Calculated properties

- tetragonal SrLaRu2Ge2 [P4mm]: PET-OMAD-S (machine-learned potential) K0 58 GPa
- cubic LaPdSb [F-43m]: PET-OMat-S (machine-learned potential) mean atomic volume 26.8 A^3/atom
- monoclinic CsInSe2 [C2/c]: HSE06 calculated bandgap 2.96 eV; vs expt.: CsInSe2 (phase not stated): band gap 2.81 eV
- monoclinic In4NSb2As [Pm]: HSE06 enthalpy of formation -0.01 eV atom⁻¹
- InAl6N7 [R3m], +0.5% uniaxial strain along [0001]: r2SCAN E(ε) − E(0) 0.359 meV per atom, uniaxial stress (tension positive) 2.075 GPa
- LaLuO3 [R-3]: optPBE-vdW calculated bandgap 3.86 eV; vs expt.: LaLuO3 (Pnma): optical gap 5.6 eV (at an unstated temperature, on a single crystal)
- infinite-layer CaCuO2: HSE06 calculated bandgap 0.00 eV; vs expt.: band gap 1.5 eV
- W2CrSi2C5 [P3m1]: rSCAN (remark: doubtful: it includes the strain energy of another functional's geometry) enthalpy of formation 0.27 eV atom⁻¹
- rhombohedral ordered Mg0.5Zn0.5PtO3 [R3]: HSE06 calculated bandgap 2.62 eV
- tetragonal ordered Mg0.25Zn0.25Cd0.25Hg0.25Se [I-4]: r2SCAN average electron effective mass 0.12 m0
- tetragonal Ti2TaZn [P4/mmm]: r2SCAN mean atomic volume 16.5 A^3/atom
- orthorhombic Sc2O [Fddd]: LDA DOS within ~0.4 eV of EF 0.775 states/eV per atom
- rhombohedral CdIn2SiO6 [R3], +2.25% biaxial strain in the (0001) plane: r2SCAN mean atomic volume 11.7 A^3/atom
- tetragonal CaPdAuGa2 [I-4m2]: r2SCAN-L calculated bandgap 0.00 eV
- ZnSiPSb [Cc], -0.75% biaxial strain in the (001) plane: PBEsol+D3(BJ) E(ε) − E(0) 0.815 meV per atom, average in-plane stress (tensile positive) -0.825 GPa
- tetragonal Al2B3N5 [I-4m2], -2% biaxial strain in the (100) plane: AK13 calculated direct band gap 4.094 eV